First-principles data

Task: estimate the HSE06@PBE result for Ga₂AlN₃ (P3m1) (P = 3 GPa).
Answer: calculated band-gap energy 3.81 eV
As measured, Ga2AlN3 (alloy, P63mc) has a band gap of 4.09 eV (film, photoluminescence peak).

Task: estimate the r2SCAN result for W3MoO12 (I4mm) (at 6 GPa).
Answer: lattice constant a 7.459 angstrom, c 7.800 angstrom, mass per unit volume 6.425 g/cm3, average nearest-neighbor distance ⟨dNN⟩ 1.813 angstrom, shortest W nearest-neighbour distance 1.742 angstrom and distance from tungsten to the furthest atom in its first coordination sphere 1.890 angstrom